First-principles data

crystal; space group; case; experiment; theory; remark; volume [A^3/atom]
LaCu0.125Ga0.875O3; #167; random alloy; -; r²SCAN; -; 11.8
monoclinic Sr6RhN (strontium rhodium nitride); #12; -; -; r²SCAN+rVV10; -; 37.3
cubic intermetallic YNi4In; #216; -; -; r²SCAN; -; 14.2
monoclinic intermetallic Sr6IrAu; #12; -; -; r²SCAN+rVV10; -; 43.0
Sn0.967C0.033; #227; random alloy; -; r²SCAN; -; 33.7
cubic InTaF6 (indium tantalum fluoride); #225; -; -; r²SCAN; -; 25.7
CoPt0.75Sn0.25F6; #148; random alloy; -; r²SCAN+U; -; 12.6
cubic Ni3Sb4O6F6; #217; -; volume = 13.87 Å³/atom (293 K, diffraction); r²SCAN+U; -; 14.0
Pb0.255Mg0.745S; #225; random alloy; -; r²SCAN+rVV10; -; 19.9
Fe0.25Pb0.75Pt3; #221; random alloy; -; r²SCAN; -; 16.6
Sn0.238Ge0.762O2; #136; random alloy; -; r²SCAN; -; 9.9
cubic BaIrP (barium iridium phosphide); #198; -; -; r²SCAN; -; 22.9
MgCdSi2P4; I-4; -; -; r²SCAN; -; 21.0
tetragonal intermetallic MnCoAl2; #123; -; -; r²SCAN; -; 12.4
Gd0.25Ho0.75TaO4; P2/c; random alloy; -; r²SCAN; -; 12.2
V2.25Ti0.75O5; #2; random alloy; -; r²SCAN+U; The cell didn't keep the structure that is given, since the atoms of one kind of site moved 0.08 Å together, so its values are those of a distorted form; 10.5